First-principles data

Task: estimate the MACE-MPA-0 (machine-learned potential) result for cinnabar HgTe in P3121 (external pressure of 1 GPa).
Answer: volume 32.0 Å³/atom
As measured, HgTe (F-43m) at ambient pressure has a volume of 34.01 Å³/atom (diffraction).